Simulation summary

| Formula | Case | Functional | Average volume per atom [Å^3/atom] | lab value |
|---|---|---|---|---|
| B20 nickel monosilicide | -1% biaxial strain in the (001) plane | PET-OMat-S (machine-learned potential) | 11 | unstrained NiSi (Pnma): volume = 12.09 Å³/atom (diffraction) |